First-principles data

Task: estimate the DFT (r2SCAN) result for FePt3Cu2 in Cmmm.
Answer: volume 13.6 Å3/atom

Q: What does DFT (r2SCAN) give for CaBeB14 in Imma?
A: The volume is 7.7 Å3/atom.

Q: What does DFT (r2SCAN) give for LaO6TeY in P-31c?
A: The volume is 14.9 Å3/atom.

Task: estimate the DFT (r2SCAN) result for Ca2Ge4Pd3Rh in P-4m2.
Answer: volume 18.4 Å3/atom

Task: estimate the r²SCAN+rVV10 result for AuBrF2 in C2/m.
Answer: volume 19.4 Å3/atom

Q: What does r²SCAN+rVV10 give for C3H5N2NaO4S in P21/c?
A: The volume is 10.0 Å3/atom.
In the lab, it shows a volume of 10.52 Å³/atom (298 K, diffraction).

Q: What does r²SCAN+U+rVV10 give for RbNaFeBr4 in P21?
A: The volume is 31.4 Å3/atom.

Q: What does DFT (r2SCAN) give for GaGeLiO4 in R-3?
A: The volume is 12.4 Å3/atom.
In experiments on it, the volume is 12.41 Å³/atom (diffraction).

Task: estimate the r²SCAN+rVV10 result for CClFY2 in P3m1.
Answer: volume 17.9 Å3/atom

Q: What does r²SCAN+rVV10 give for Na3Pa2Te6Th in P-1?
A: The volume is 31.7 Å3/atom.

Q: What does r²SCAN+rVV10 give for BaAmCl6 in R-3?
A: The volume is 31.6 Å3/atom.

Q: What does r²SCAN+U give for F6KNaPu in P-31c?
A: The volume is 18.6 Å3/atom.

Q: What does DFT (r2SCAN) give for Na4Ga3Si3O12Cl in P-43n?
A: The volume is 15.5 Å3/atom.

Task: estimate the DFT (r2SCAN) result for BiLiS3Sr in P21/m.
Answer: volume 24.2 Å3/atom

Task: estimate the DFT (r2SCAN) result for Hf3Re2Tl in P4/mmm.
Answer: volume 19.1 Å3/atom

Task: estimate the r²SCAN+U result for O6Ra2TaTi in I4/mmm.
Answer: volume 14.2 Å3/atom

Task: estimate the DFT (r2SCAN) result for AsCuNaO4 in P21/c.
Answer: volume 12.0 Å3/atom
Measurements on it find a volume of 12.06 Å³/atom (293 K, diffraction).

Q: What does DFT (r2SCAN) give for AuPt2Y5 in I4/mcm?
A: The volume is 24.8 Å3/atom.

Q: What does r²SCAN+rVV10 give for As2Cs4KRb in P-6m2?
A: The volume is 43.8 Å3/atom.

Task: estimate the DFT (r2SCAN) result for CeS5Sr2Zn in Cmc21.
Answer: volume 24.2 Å3/atom

Task: estimate the r²SCAN+rVV10 result for Ca3LaSb3 in P213.
Answer: volume 30.9 Å3/atom

Q: What does DFT (r2SCAN) give for Ca2Ni12Cu5 in R-3m?
A: The volume is 12.6 Å3/atom.

Task: estimate the DFT (r2SCAN) result for Ca2Ir2Sn in Immm.
Answer: volume 22.2 Å3/atom

Q: What does DFT (r2SCAN) give for AgPSr in I41md?
A: The volume is 23.7 Å3/atom.
Experimentally, AgPSr (P63/mmc) has a volume of 23.09 Å³/atom (diffraction).

Q: What does DFT (r2SCAN) give for AlCa3P3 in P21/c?
A: The volume is 23.3 Å3/atom.

Q: What does DFT (r2SCAN) give for Sr5Ca2Sn3N2 in Cmmm?
A: The volume is 27.8 Å3/atom.

Q: What does r²SCAN+rVV10 give for Se3TaTeW in Pm?
A: The volume is 22.8 Å3/atom.

Q: What does DFT (r2SCAN) give for SiTa2Ti in Cmcm?
A: The volume is 16.8 Å3/atom.

Q: What does DFT (r2SCAN) give for Ir in P63/mmc?
A: The volume is 14.2 Å3/atom.
Experimentally, Ir (Fm-3m) has a volume of 14.15 Å³/atom (diffraction).

Q: What does r²SCAN+rVV10 give for At2CdO2Pb2 in C2/m?
A: The volume is 26.5 Å3/atom.

Task: estimate the DFT (r2SCAN) result for Nb4Sb2Si in I4/mcm.
Answer: volume 19.2 Å3/atom

Q: What does DFT (r2SCAN) give for CuEuLaO4 in I4mm?
A: The volume is 13.6 Å3/atom.